Simulation summary

With HSE06 hybrid DFT, we obtain for a neutral Mg-on-Rh antisite in Mg4RhPd2Au [R-3m] (32-atom cell, from the pure elements) (remark: doubtful: it includes the strain energy of another functional's geometry) a defect formation enthalpy ΔH_f of 1.5 eV.
With GGA-PBEsol, we obtain for a neutral Rh-on-Ru antisite in RuRhAl12 [Amm2] (56-atom cell) an electronic DOS in a window of about ±0.4 eV centered on the Fermi energy of 0.334 states/eV per atom.
With r2SCAN+D3(BJ), we obtain for a (10-11)-oriented rhombohedral Ir2RuY4 surface [#166] (t_film = 8.1 Å) a surface energy per unit area of 1.7 J/m2.
With r2SCAN meta-GGA, we obtain for Fe incorporated on the Si sublattice (site 1 of 2) in two-layer pseudowollastonite (CaO3Si) [#15] (on 1 of 6 sublattice sites) a net spin magnetisation per cell of 4 μB and a largest atomic spin magnetic moment of 2.937 μB.
Calculations on a (110)-oriented tetragonal Cd2PoS surface [#122] (t_film = 6.7 Å) with r2SCAN meta-GGA yield an ionization potential (IP) of 5.4 eV.
Calculations on Bi incorporated on the Pb sublattice (site 2 of 3) in monoclinic CdPbS2 [#8] (16.7% Bi substitution) with DFT-LDA yield a calculated width of the largest electronic gap close to E_F of 0.722 eV and a calculated E_LUMO − E_HOMO of 0.000 eV.
With MGGAC, we obtain for the (001) surface of BaTeSe2 [C2/c] (7.2 Å film) an electron affinity χ of 4.1 eV.
With GGA-PBEsol, we obtain for the neutral Mg vacancy (site 1 of 3) in tetragonal FeMg6O8V [#123] (32-atom host supercell) an electronic DOS in a window of about ±0.4 eV centered on the Fermi energy of 0.283 states/eV per atom, a DOS spin polarization near E_F of 32.28 %, a net spin magnetisation per cell of 12.1 μB and a largest atomic spin magnetic moment of 3.238 μB.
With GGA-PBEsol, we obtain for SrCaY4O8 [F-43m] a mean electronic dielectric constant ε_∞ of 3.786, a n_avg (long-wavelength limit, mean over directions) of 1.946 and a n_e − n_o of 0.000.
With r2SCAN meta-GGA, we obtain for neutral antisite Pt on the Nb sublattice in tetragonal Nb2Pd9Pt [#123] (24-atom host supercell) an electronic DOS in a window of about ±0.4 eV centered on the Fermi energy of 0.658 states/eV per atom.
Calculations on tetragonal Pd2VW3 [#99] with GGA-PBEsol yield a volume per atom of 15 A^3/atom.
Calculations on hexagonal BiFeSbSc3Ti3 [#174] with DFT-LDA yield a magnetic moment of 0.0 μB per atom.
With SevenNet-l3i5 (machine-learned potential), we obtain for the neutral Mn vacancy (next to 2 Co, 4 Ni and 6 Pd) in orthorhombic CoMn2Ni3Pd2 [#25] (32-atom supercell, referenced to the pure elements) a defect formation enthalpy ΔH_f of 0.7 eV.
With GGA-PBEsol, we obtain for the (010) surface of Cs2Pb2STe2 [C2/m] (10.5 Å film) a surface energy per unit area of 0.2 J/m2.
With r2SCAN+D3(BJ)-ATM, we obtain for hexagonal Sc3Zr [#194] an electronic DOS in a window of about ±0.2 eV centered on the Fermi energy of 1.741 states/eV per atom.
Calculations on a sheet of rhombohedral Se2Zr [#166] (2 monolayers) with HSE06+D3 yield a calculated VBM–CBM gap of 1.1 eV. In the lab, Se2Zr (P-3m1) shows a band gap of 1.1 eV (film, doped, 1 layer, 300 K, ARPES).